Calculated properties

formula, symmetry, case, functional, remark, result, lab value
PtS, P42/mmc, +1.5% uniaxial strain along [001], GGA-PBEsol, -, cell volume per atom 18.3 Å^3/atom, unstrained PtS (P42/mmc): volume = 18.36 Å³/atom (diffraction)
NbTiCN, P3m1, -, r2SCAN meta-GGA, -, E_form -0.88 eV per atom, -
B1 SrS, -, "uniaxial strain ∥ [001]: +1%, transverse dimensions constant", PW91, -, harmonic average of the effective mass of holes over crystal directions 0.525 m_e, -
MoTiN2, P-6m2, at the lattice parameters of HfMoN2, GGA-PBEsol, -, DOS within ~0.2 eV of E_F 0.677 states/eV per atom; Fermi velocity averaged over the Fermi surface 2.387 10⁵ m/s; direction-averaged Drude plasma frequency 3.518 eV; ω_p (basal plane) 3.721 eV; Drude plasma frequency for light polarized along c 3.073 eV; (ρλ)_avg over directions 10.05 10⁻¹⁶ Ω m², -
Lu, P63/mmc, -2% uniaxial strain along [0001], r2SCAN meta-GGA, -, cell volume per atom 28.6 Å^3/atom, unstrained Lu (P63/mmc): volume = 29.69 Å³/atom (diffraction)
tetragonal TiPbO3, P4mm, under 4 GPa pressure, PET-MAD-S 1.6 (machine-learned potential), -, cell volume per atom 12.2 Å^3/atom, TiPbO3 (P4mm) at ambient pressure: volume = 12.63 Å³/atom (diffraction)
In2Cu, I4/mcm, at the lattice parameters of AgIn2, GGA-PBEsol, -, wavenumber of the lowest-lying optical phonon at the Brillouin zone centre (negative if imaginary) 42.43 cm^-1; phonon-limited in-plane resistivity ρ_ab at room temperature 16.12 μΩ-cm; c-axis ρ_e-ph at room temperature 17.90 μΩ-cm; dimensionless electron–phonon coupling λ_el-ph 1.010; electron mean free path at room temperature 5.646 nm, -
CaC2-type LuC2, -, -, MACE-MPA-0 (machine-learned potential), -, cell volume per atom 12.7 Å^3/atom, -
TaMo, Pm-3m, 1 + 1 superlattice, revPBE, -, DOS within ~0.4 eV of E_F 0.664 states/eV per atom, -
D019 SnTi3, P6_3/mmc, -, BLYP, -, DOS within ~0.2 eV of E_F 1.067 states/eV per atom, -
CuAu-ordered Ga0.5Al0.5As, -, -, GW (G₀W₀@PBE), -, calculated bandgap 1.76 eV, -
B3 AlAs, -, -2.4% isotropic strain within the (110) plane, PBE+D4, -, harmonic average of the effective mass of holes over crystal directions 0.255 m_e; ΔE vs. the undeformed cell 12.65 meV/atom; direction-averaged in-plane stress σ_ip (positive for tension) -3.713 GPa, -
cubic Mg2Si, -, uniaxial strain ε = -0.8% along [111], GGA-PBEsol, doubtful: the gap is so narrow that the bands may be crossed or inverted, calculated lowest direct bandgap 1.867 eV, "unstrained Mg2Si (Fm-3m): smallest direct gap = 2.17 eV (roughly, at 77 K, by reflectivity)"
GaAlN2, P4/mmm, -, GGA-PBEsol, -, cell volume per atom 8.9 Å^3/atom, -
NbVC2, P-6m2, -, GGA-PBE, -, DOS within ~0.2 eV of E_F 0.580 states/eV per atom; Fermi velocity averaged over the Fermi surface 4.406 10⁵ m/s, -
ordered Ge0.25Si0.75, P3m1, "uniaxial strain ∥ [0001]: -1.5%, transverse dimensions constant", PBEsol+SOC, -, calculated bandgap 0.16 eV, -
B2 AlOs, -, -, PET-OMAD-S (machine-learned potential), -, Voigt–Reuss–Hill shear modulus 112.5 GPa; polycrystalline Young's modulus (Hill) 291.3 GPa; elastic stiffness coefficient c11 337.2 GPa; elastic stiffness coefficient c12 186.5 GPa; elastic stiffness coefficient c44 147.1 GPa; ν_VRH 0.295, -
Ga2AlN3, P3m1, +3% biaxial strain in the (0001) plane, GGA-PBEsol, -, conduction-band effective mass 0.18 m_e, -
ZrAlCSi, P4/mmm, -, MACE-MPA-0 (machine-learned potential), without LO-TO splitting, highest Γ-point phonon frequency 439 cm^-1, -
AgLi3, Pm-3m, -, GGA-PBE, -, cell volume per atom 17.0 Å^3/atom, -
L12 Pt3Y, -, -1% isotropic strain within the (001) plane, GGA-PBEsol, -, in-plane ρλ product 10.22 10⁻¹⁶ Ω m²; product of resistivity and electron mean free path along the c direction 10.24 10⁻¹⁶ Ω m²; ΔE vs. the undeformed cell 3.010 meV/atom; direction-averaged in-plane stress σ_ip (positive for tension) -2.996 GPa, -
ZnBeSeTe, P3m1, -1.5% isotropic strain within the (0001) plane, HSE06+D3(BJ), -, calculated lowest direct bandgap 2.474 eV, -
MgY, Pm-3m, at the lattice parameters of YIr, GGA-PBEsol, -, calculated bandgap 0.00 eV, -
CuAu-type In0.5Ga0.5P, -, -, AM05, -, cell volume per atom 22.7 Å^3/atom, -